DFT results

Calculations on Ti2SiGeO8 (space group Immm) with DFT (r2SCAN) yield a ρ of 4.735 g/cm^3, a mean NN distance of 1.842 Å, an a of 5.688 Å, a b-axis lattice constant of 6.306 Å, a cell parameter along the c axis of 6.344 Å and a mean separation ⟨d⟩ between germanium and its 6 closest neighbors of 1.895 Å.
With DFT (r2SCAN), we obtain for HfGe2N4 (space group Fd-3m) a ρ of 8.136 g/cm^3, a mean NN distance of 2.029 Å, an a of 8.527 Å, a mean separation ⟨d⟩ between germanium and its 4 closest neighbors of 2.028 Å and a mean separation ⟨d⟩ between hafnium and its 4 closest neighbors of 2.036 Å.
Calculations on W3MoZrHf (space group R3m) with DFT-PBE yield a ρ of 13.73 g/cm^3, a mean NN distance of 2.844 Å, an a of 5.405 Å, a cell parameter along the c axis of 13.15 Å, a mean separation ⟨d⟩ between tungsten and its 6 closest neighbors of 2.698 Å and a mean separation ⟨d⟩ between molybdenum and its 6 closest neighbors of 2.690 Å.
With DFT-PBEsol, we obtain for ordered Na0.125Li0.875F (space group Fm-3m) a ρ of 2.693 g/cm^3, a mean NN distance of 2.019 Å, an a of 8.200 Å, a mean separation ⟨d⟩ between lithium and its 6 closest neighbors of 2.039 Å and a mean separation ⟨d⟩ between sodium and its 6 closest neighbors of 2.134 Å.
With DFT-PBEsol, we obtain for Nb4C4N (space group Cm) a ρ of 6.830 g/cm^3, a mean NN distance of 2.137 Å, an a of 9.843 Å, a b-axis lattice constant of 4.345 Å, a cell parameter along the c axis of 6.963 Å and a conventional unit cell angle β of 134.9 °.
With DFT-PBE, we obtain for CsRb4Ca2As3 (space group I4/mmm) a ρ of 3.416 g/cm^3, a mean NN distance of 3.429 Å, an a of 5.454 Å, a cell parameter along the c axis of 25.48 Å, a mean separation ⟨d⟩ between rubidium and its 11 closest neighbors of 3.772 Å and a mean separation ⟨d⟩ between cesium and its 11 closest neighbors of 3.778 Å.
With rVV10, we obtain for Sn2V2S6TeSe (space group P3m1) a ρ of 4.482 g/cm^3, a mean NN distance of 2.544 Å, an a of 3.615 Å, a cell parameter along the c axis of 24.17 Å and a mean separation ⟨d⟩ between vanadium and its 3 closest neighbors of 2.397 Å.
With DFT-PBE, we obtain for SnSi2GeO8 (space group Pm) a ρ of 5.453 g/cm^3, a mean NN distance of 1.850 Å, an a of 4.409 Å, a b-axis lattice constant of 2.887 Å, a cell parameter along the c axis of 8.983 Å and a conventional unit cell angle β of 90.11 °.
Calculations on Mg4Zn4Te7Se (space group Pm) with DFT-PBE yield a ρ of 4.434 g/cm^3, a mean NN distance of 2.681 Å, an a of 7.665 Å, a b-axis lattice constant of 4.434 Å, a cell parameter along the c axis of 14.67 Å and a conventional unit cell angle β of 90.01 °.
Calculations on AlRuW (space group P-62m) with DFT-PBE yield a ρ of 11.40 g/cm^3, a mean NN distance of 2.499 Å, an a of 6.224 Å, a cell parameter along the c axis of 4.061 Å and a mean separation ⟨d⟩ between aluminum and its 3 closest neighbors of 2.438 Å.
Calculations on GeCSi6 (space group P-42m) with DFT-PBEsol yield a ρ of 3.003 g/cm^3, a mean NN distance of 2.131 Å, a mean separation ⟨d⟩ between germanium and its 4 closest neighbors of 2.363 Å and a mean separation ⟨d⟩ between carbon and its 4 closest neighbors of 2.006 Å.
Calculations on AuAgMg2 (space group Fm-3m) with DFT-PBEsol yield a ρ of 8.450 g/cm^3, a mean NN distance of 2.825 Å, an a of 6.525 Å, a mean separation ⟨d⟩ between silver and its 8 closest neighbors of 2.825 Å and a mean separation ⟨d⟩ between gold and its 8 closest neighbors of 2.825 Å.
With DFT-PBE, we obtain for CuNi3 (space group Pm-3m) a ρ of 8.943 g/cm^3, a mean NN distance of 2.506 Å, an a of 3.543 Å, a mean separation ⟨d⟩ between nickel and its 12 closest neighbors of 2.506 Å and a mean separation ⟨d⟩ between copper and its 12 closest neighbors of 2.506 Å.
Calculations on Hf2TiVO8 (space group P-1) with DFT-PBEsol yield a ρ of 7.210 g/cm^3, a mean NN distance of 1.950 Å, an a of 4.713 Å, a b-axis lattice constant of 5.564 Å, a cell parameter along the c axis of 5.583 Å and a mean separation ⟨d⟩ between titanium and its 6 closest neighbors of 1.970 Å.
With DFT-PBE, we obtain for AlGa3Sb2Bi2 (space group C2) a ρ of 5.872 g/cm^3, a mean NN distance of 2.722 Å, an a of 14.15 Å, a b-axis lattice constant of 6.334 Å, a cell parameter along the c axis of 6.334 Å and a conventional unit cell angle β of 116.6 °.
With rVV10, we obtain for Sc2Ge2Se2S3 (space group P3m1) a ρ of 4.006 g/cm^3, a mean NN distance of 2.676 Å, an a of 3.873 Å, a cell parameter along the c axis of 15.62 Å, a mean separation ⟨d⟩ between selenium and its 3 closest neighbors of 2.729 Å and a mean separation ⟨d⟩ between sulfur and its 3 closest neighbors of 2.672 Å.
With PBE+D3(BJ), we obtain for Al4TeSSe2 (space group P3m1) a ρ of 3.517 g/cm^3, a mean NN distance of 2.473 Å, an a of 3.771 Å, a cell parameter along the c axis of 16.31 Å, a mean separation ⟨d⟩ between tellurium and its 3 closest neighbors of 2.604 Å and a mean separation ⟨d⟩ between sulfur and its 3 closest neighbors of 2.380 Å.
With DFT-PBEsol, we obtain for In2GeMoS8 (space group I-4m2) a ρ of 2.427 g/cm^3, a mean NN distance of 2.265 Å, an a of 11.99 Å, a cell parameter along the c axis of 6.237 Å and a mean separation ⟨d⟩ between indium and its 8 closest neighbors of 3.086 Å.
Calculations on IrCuO3 (space group R-3c) with DFT-PBE yield a ρ of 9.403 g/cm^3, a mean NN distance of 1.918 Å, an a of 5.180 Å, a cell parameter along the c axis of 13.85 Å and a mean separation ⟨d⟩ between iridium and its 6 closest neighbors of 2.013 Å.
With DFT-PBEsol, we obtain for AgLiCl2 (space group P4/mmm) a ρ of 4.050 g/cm^3, a mean NN distance of 2.669 Å, a mean separation ⟨d⟩ between lithium and its 6 closest neighbors of 2.670 Å and a mean separation ⟨d⟩ between silver and its 6 closest neighbors of 2.670 Å.
With DFT-PBE, we obtain for MgGeTi2O6 (space group R3) a ρ of 4.254 g/cm^3, a mean NN distance of 1.944 Å, an a of 5.198 Å, a cell parameter along the c axis of 14.44 Å, a mean separation ⟨d⟩ between magnesium and its 6 closest neighbors of 2.144 Å and a mean separation ⟨d⟩ between germanium and its 6 closest neighbors of 2.295 Å.
With DFT-PBEsol, we obtain for Zr2TiHfSr4O12 (space group P4/m) a ρ of 5.992 g/cm^3, a mean NN distance of 2.131 Å, an a of 5.670 Å, a cell parameter along the c axis of 8.200 Å, a mean separation ⟨d⟩ between hafnium and its 6 closest neighbors of 2.070 Å and a mean separation ⟨d⟩ between titanium and its 6 closest neighbors of 1.978 Å.
Calculations on SnLi4Ge3N4O4 (space group P1) with DFT-PBEsol yield a ρ of 4.402 g/cm^3, a mean NN distance of 1.837 Å, an a of 5.076 Å, a b-axis lattice constant of 5.500 Å, a cell parameter along the c axis of 6.545 Å and a mean separation ⟨d⟩ between tin and its 4 closest neighbors of 2.030 Å.
Calculations on Al2Ga3InP2As4 (space group P1) with DFT-PBEsol yield a ρ of 4.514 g/cm^3, a mean NN distance of 2.409 Å, an a of 6.927 Å, a b-axis lattice constant of 6.928 Å, a cell parameter along the c axis of 6.934 Å and a mean separation ⟨d⟩ between indium and its 4 closest neighbors of 2.578 Å.
With DFT-PBE, we obtain for TiZrHf2O8 (space group C222) a ρ of 6.328 g/cm^3, a mean NN distance of 2.018 Å, an a of 5.597 Å, a b-axis lattice constant of 10.44 Å, a cell parameter along the c axis of 5.605 Å and a mean separation ⟨d⟩ between zirconium and its 6 closest neighbors of 2.104 Å.
With DFT-PBE, we obtain for Cu2HgAgLa4Sb8 (space group I-42m) a ρ of 7.728 g/cm^3, a mean NN distance of 3.026 Å, an a of 6.293 Å, a cell parameter along the c axis of 21.32 Å, a mean separation ⟨d⟩ between silver and its 12 closest neighbors of 3.178 Å and a mean separation ⟨d⟩ between mercury and its 12 closest neighbors of 3.188 Å.
With DFT (r2SCAN), we obtain for Sn3La5Cl (space group P63/mcm) a ρ of 6.419 g/cm^3, a mean NN distance of 3.230 Å, an a of 9.657 Å, a cell parameter along the c axis of 6.957 Å and a mean separation ⟨d⟩ between chlorine and its 8 closest neighbors of 3.166 Å. In experiments on it, a = 9.603 Å.
Calculations on TiGeO4 (space group Immm) with DFT (LDA) yield a ρ of 4.611 g/cm^3, a mean NN distance of 1.811 Å, an a of 3.711 Å, a b-axis lattice constant of 8.330 Å, a cell parameter along the c axis of 8.597 Å and a mean separation ⟨d⟩ between titanium and its 4 closest neighbors of 1.852 Å.
With DFT-PBEsol, we obtain for MoW2S9 (space group Cmmm) a ρ of 3.816 g/cm^3, a mean NN distance of 2.319 Å, an a of 9.039 Å, a b-axis lattice constant of 15.65 Å, a cell parameter along the c axis of 4.627 Å and a mean separation ⟨d⟩ between sulfur and its 2 closest neighbors of 2.324 Å.
Calculations on PbGeSe2 (space group Pmn21) with rVV10 yield a ρ of 6.524 g/cm^3, a mean NN distance of 2.854 Å, an a of 4.195 Å, a b-axis lattice constant of 12.03 Å, a cell parameter along the c axis of 4.416 Å and a mean separation ⟨d⟩ between lead and its 3 closest neighbors of 3.027 Å.
Calculations on LaPt5 (space group P6/mmm) with DFT-PBEsol yield a ρ of 16.89 g/cm^3, a mean NN distance of 2.753 Å, an a of 5.376 Å, a cell parameter along the c axis of 4.376 Å and a mean separation ⟨d⟩ between platinum and its 6 closest neighbors of 2.684 Å. In the lab, it shows a = 5.39, c = 4.38 Å (quoted from Pearson's handbooks).
Calculations on Sn4GeC3 (space group P-43m) with DFT-PBEsol yield a ρ of 6.499 g/cm^3, a mean NN distance of 2.272 Å, an a of 5.303 Å, a mean separation ⟨d⟩ between carbon and its 4 closest neighbors of 2.243 Å and a mean separation ⟨d⟩ between germanium and its 4 closest neighbors of 2.474 Å.